K$_2$TiWN$_4$ in No. 82 / PBEsol0+SOC / calculated band gap E$_g$ 3.7 eV
BaCuZn$_2$ in No. 63, -0.75% strain applied along the [100] axis / DFT (r2SCAN) / calculated band gap E$_g$ 0.0 eV
skippenite (Bi$_2$Se$_2$Te) in No. 166, +4.5% biaxial (11$\bar{2}$0) strain at constant perpendicular cell length / DFT (r2SCAN) / calculated band gap E$_g$ 1.1 eV [experiment: unstrained Bi2Se2Te (alloy, R-3m): band gap = 0.25 eV (ARPES at 10-80 K)]
BClBrI in No. 11, (010) plane strained biaxially by -1% / GW (G0W0@HSE06) / calculated band gap E$_g$ 6.5 eV
ScNiBi2 in P4/nmm, at 0.5 GPa / DFT (LDA) / calculated band gap E$_g$ 0.0 eV
Pd$_2$In$_3$ in No. 194 / hybrid DFT (HSE06) / calculated band gap E$_g$ 0.0 eV
ZrRe$_2$Pd$_9$ in No. 123 / DFT (LDA) / calculated band gap E$_g$ 0.0 eV
Hg$_2$ZnSe$_3$ in No. 164 / DFT (r2SCAN) / calculated band gap E$_g$ 0.0 eV